Simulation summary

Ta6Al7 (space group R-3m), uniaxially strained by -2% along [11-20]; optPBE-vdW; cell volume per atom: 16.2 Å^3/atom
Y3CuS6 (space group P-1); DFT-r2SCAN; cell volume per atom: 22.2 Å^3/atom
ordered SnS0.25Se0.5Te0.25 (space group P4/mmm); DFT-r2SCAN; cell volume per atom: 28.0 Å^3/atom
BaMnFeP2O8 (space group R3); DFT-r2SCAN (remark: not the ground state); cell volume per atom: 12.5 Å^3/atom
HfPt4Te10 (space group C2/m), at p = 3 GPa; r2SCAN+D3(BJ); cell volume per atom: 24.9 Å^3/atom
Fe7Ni (space group Cmmm), (001)-plane biaxial strain: +3.6%; PET-OMat-S (machine-learned potential); cell volume per atom: 11.9 Å^3/atom
Ca2CuO3 (space group Immm), at p = 15 GPa; DFT-PBEsol; cell volume per atom: 11.0 Å^3/atom [experiment: Ca2CuO3 (Immm) at ambient pressure: volume = 12.56 Å³/atom (diffraction)]
Lu2Cr2C3 (space group C2/m), (100)-plane biaxial strain: -0.8%; PET-MAD-S 1.6 (machine-learned potential); cell volume per atom: 12.4 Å^3/atom
Ti3MoRu3Co (space group P4mm), +1% biaxial strain in the (100) plane; HSEsol (remark: doubtful); cell volume per atom: 14.0 Å^3/atom
Ba2FeTaO6 (space group P4/mmm), (001)-plane biaxial strain: +1.6%; DFT-PBEsol (remark: not the ground state); cell volume per atom: 13.3 Å^3/atom
Ti2V2C3 (space group R3m), (0001)-plane biaxial strain: +1%; PET-OMat-S (machine-learned potential); cell volume per atom: 10.8 Å^3/atom
CuCo3Ni2 (space group Amm2); EAM (force field); cell volume per atom: 11.2 Å^3/atom
HgSnF6 (space group R-3); PET-OMat-S (machine-learned potential); cell volume per atom: 16.9 Å^3/atom
LaFCl2 (space group R3m); rev-vdW-DF2; cell volume per atom: 24.0 Å^3/atom
MnPd3Ni12 (space group P4/mmm); DFT-r2SCAN; cell volume per atom: 11.6 Å^3/atom
Si2C3 (space group C2/m), uniaxially strained by +2% along [100]; DFT-r2SCAN; cell volume per atom: 10.1 Å^3/atom